Benchmark for La4NiCd (F-43m)

### Lattice constant a
| source | value | notes |
|---|---|---|
| DFT (PBE) | 14.19 Å | calculated |
| lab | 14.274 Å | Guinier powder X-ray diffraction |